DFT results

According to vdW-DF3-opt1, antiperovskite Ba₃SnO [Pm-3m] has a cell volume per atom of 31.4 Å³ per atom. As measured, it has a volume of 32.34 Å³/atom (diffraction). According to GW (G0W0@r²SCAN), Br2 H4 O2 Zn1 [C2/m] has a theoretical E_g of 6.05 eV. According to SevenNet-0+D3(BJ) (machine-learned potential), Ba1 O6 S2 [R3] has a Voigt–Reuss–Hill shear modulus of 4.00 GPa, an E_VRH of 10.63 GPa, an elastic tensor component C11 of 23.38 GPa, an elastic tensor component C12 of 16.65 GPa, an elastic tensor component C13 of 1.62 GPa and an elastic tensor component C33 of 15.03 GPa. According to DFT (r2SCAN), Ir7 Zn1 [Fm-3m] has an electrical resistivity at 300 K of 10.0 μΩ·cm. At the DFT (r2SCAN) level, ordered Ga₀.₆₂₅Al₀.₃₇₅P [R3m] shows a formation enthalpy of -0.61 eV atom⁻¹. At the BEEF-vdW level, In1 N1 Y3 [Pm-3m] shows a cell volume per atom of 22.5 Å³ per atom. At the HSEsol level, Al1 Si1 Y1 Zn2 [Imm2] shows a cell volume per atom of 17.3 Å³ per atom. According to PET-OMAD-S (machine-learned potential), Be1 Hg1 S2 [Pmc2₁] has a K_0 of 73 GPa. According to HSE12, A15 Ta3Au [Pm-3n] has a cell volume per atom of 17.7 Å³ per atom. Experimentally, it has a volume of 17.78 Å³/atom (diffraction). At the DFT (PBEsol) level, ordered Hf₀.₅Zr₀.₅Mn₂ [F-43m] shows a K_0 of 206 GPa. According to r²SCAN+rVV10, Y2PtNi [P4/mmm] has a ρλ figure of merit for c-axis transport of 9.374 10⁻¹⁶ Ω m². According to r²SCAN+D3(BJ), ordered Ge₀.₅Sn₀.₅S₁.₅Te₀.₅ [P3m1] (-1.5% equibiaxial strain in (0001)) (remark: doubtful) has a total energy per atom referenced to zero strain of 4.668 meV atom⁻¹. At the DFT (PBEsol) level, scheelite-type ZrSiO₄ (+0.8% equibiaxial strain in (001)) shows a total energy per atom referenced to zero strain of 1.886 meV atom⁻¹ and a direction-averaged in-plane stress σ_ip (positive for tension) of 3.827 GPa. According to DFT (r2SCAN), Mg2Sn2Se3Te [Cm] (-1% biaxial strain in the (100) plane) (remark: without LO-TO splitting) has a maximum zone-center phonon frequency (no LO-TO splitting) of 241 cm^-1. According to HISS, Ta1 Zr5 [P-62m] (remark: doubtful: the cell is unstable against strain in DFT) has a Voigt–Reuss–Hill shear modulus of 43.81 GPa, an E_VRH of 116.7 GPa, an elastic tensor component C11 of 165.1 GPa, an elastic tensor component C12 of 105.8 GPa, an elastic tensor component C13 of 69.10 GPa and an elastic tensor component C33 of 227.3 GPa. At the DFT (PBEsol) level, BaSr3SbBr5 [Imm2] (-2.4% biaxial strain in the (010) plane) (remark: doubtful) shows a mean high-frequency relative permittivity of 4.540 and a static refractive index n(0) averaged over directions of 2.131. At the DFT (PBEsol) level, La3 Mg2 Sn1 [Cmmm] shows a theoretical E_g of 0.00 eV. At the EAM (force field) level, Al2 Cu1 Ni1 [R3m] (remark: doubtful: it relaxed to a cell whose proportions differ from the given one's by over 8%) shows a K_0 of 77 GPa. According to MACE-MPA-0 (machine-learned potential), Ag1 Al1 Li1 Sc1 [F-43m] has a lowest zone-centre optic mode frequency (negative when imaginary) of 160.5 cm^-1. At the mBEEF level, Ca1 Fe1 Ge2 Mn1 [I-4m2] shows a magnetization M of 1.17 Bohr magnetons per atom. At the SCAN+rVV10 level, ScGaN2 [Pmc21] shows a theoretical minimum vertical band gap of 2.861 eV. At the GW (G0W0@r²SCAN) level, ordered Mg₀.₂₅Zn₀.₇₅S₀.₅Se₀.₅ [R3m] (under uniaxial strain of -0.5% in the [0001] direction) shows a theoretical minimum vertical band gap of 2.954 eV. At the DFT (r2SCAN) level, Cu4 Nb1 Pt1 [F-43m] (-1.6% equibiaxial strain in (110)) shows a D_calc of 11.89 g cm⁻³, an average distance from each atom to its closest neighbor of 2.491 Å, a minimum first-shell distance around Pt of 2.758 Å, a first-shell Pt bond distance (max.) of 2.945 Å and an out-of-plane strain ε_⊥ for the (110) orientation of 1.470 %. According to DFT (r2SCAN), Mo4Rh [R-3m] has a cell volume per atom of 15.3 Å³ per atom.